Simulation summary

RuCoNiGe₆ (C2, No. 5) by PBE → D(E) averaged from about 0.4 eV below to about 0.4 eV above E_F 0.483 states/eV per atom
Cs₂Pb₂Br₃I₃ (Cmmm, No. 65), +0.75% (010) biaxial strain by PBE0@PBE → theoretical energy gap 2.57 eV; vs expt.: Cs2Pb2Br3I3 (alloy, Pnma): band gap 2.17 eV (film, 295 K, optical absorption)
RuIr₂Co (C2/m, No. 12), +0.8% (001) biaxial strain by BLYP → D(E) averaged from about 0.2 eV below to about 0.2 eV above E_F 1.188 states/eV per atom, average Fermi velocity 4.181 10⁵ m/s, near-E_F spin polarization -7.67 %, maximum local spin moment 1.154 μB
HfZr₂VS₈ (P3m1, No. 156) by LAK → maximum local spin moment 1.359 μB
La₂Cu₂In (P4/mbm, No. 127) by PBE+D3 → mean atomic volume 23.7 A^3/atom; vs expt.: volume 24.39 Å³/atom (diffraction)
NbPt₂S₆ (C2/m, No. 12) by LDA → D(E) averaged from about 0.2 eV below to about 0.2 eV above E_F 0.562 states/eV per atom
Al₂PAs (R3m, No. 160), -0.5% uniaxial deformation along [1-100] by PBE+D4 → strain energy 0.197 meV atom⁻¹, uniaxial stress (tension positive) -0.595 GPa
InGa₂Al₃P₆ (Cm, No. 8) by PBEsol+D3 → reciprocal of the direction-averaged inverse hole effective mass 0.285 m₀
ZrTi₃N₄ (C2/m, No. 12), under uniaxial strain of +1.5% in the [001] direction, other dimensions fixed by PBE → D(E) averaged from about 0.2 eV below to about 0.2 eV above E_F 0.425 states/eV per atom, strain energy 3.019 meV atom⁻¹, uniaxial stress (tension positive) 6.331 GPa
TiGeSi (F222, No. 22), +1.5% uniaxial deformation along [001] by PET-OMat-S (machine-learned potential) → mean atomic volume 15.3 A^3/atom
orthorhombic PbCl₂, +3.6% (010) biaxial strain by PBEsol → cell length a 7.812 angstrom, length of lattice vector b 4.348 angstrom, cell length c 9.393 angstrom, density ρ 5.790 g/cm³, average nearest-neighbor distance ⟨d_NN⟩ 2.833 angstrom, minimum first-shell coordination distance d_min of Pb 2.815 angstrom; vs expt.: PbCl2 (Pnma): a = 7.608, b = 4.525, c = 9.03 Å (on the paper's own axes); unstrained PbCl2 (Pnma): density 5.85 g/cm³ (specific gravity)
layered LiCoO₂ (R-3m, No. 166), +3% uniaxial deformation along [0001] by r2SCANh → theoretical energy gap 3.34 eV
In₃GaTe₂Se₂, 2D form, uniaxial strain of -2% in the sheet plane, transverse to the shortest primitive vector by PBEsol → in-plane transverse strain 0.565 %
Sn₇Si₃ (R3m, No. 160) by GFN1-xTB (tight binding) → second-order elastic constant C44 17.76 GPa, Poisson's ratio (Hill) 0.351, calculated Vickers hardness (empirical relation) 3.040 GPa, isotropic aggregate V_P 4.164 km s⁻¹, speed of sound (shear waves, polycrystal) 1.996 km s⁻¹, Debye characteristic temperature from elastic data 214.9 K
NiSi₂ (Fm-3m, No. 225), under +1.5% shear between [001] and [110] by SevenNet-l3i5 (machine-learned potential) → strain energy 0.217 meV atom⁻¹, shearing stress 0.348 GPa
Hf₃S₄Se₂ (Cm, No. 8), +1% (010) biaxial strain by LDA → theoretical lowest direct bandgap 0.766 eV